compound	space group	method	remark	atomic volume [Å³ per atom]	experimental value
chalcopyrite CdSnAs2	I-42d	PET-OMAD-S (machine-learned potential)	-	28.0	-
monoclinic Mg2Zn2SSeTe2	Pm	PET-OMat-S (machine-learned potential)	-	27.4	-
rhombohedral iron oxide Fe2O3	R-3c	PBEsol	-	8.4	Fe2O3 (C2/c): volume = 10.07 Å³/atom (293 K, diffraction)
tetragonal Sn2GeSiO8	I-4	PBE	-	10.8	-
CdMg3Te4	Pm	PET-OMAD-S (machine-learned potential)	-	33.6	-
orthorhombic intermetallic Fe2CoPt	Immm	EAM (force field)	-	11.5	-
orthorhombic copper manganese platinum sulfide Cu2MnPtS4	Fmm2	MACE-MPA-0 (machine-learned potential)	doubtful: it relaxed to a cell whose proportions differ from the given one's by over 8%	18.6	-
monoclinic InGaAl2Se5S	Pm	PET-OMat-S (machine-learned potential)	-	27.2	-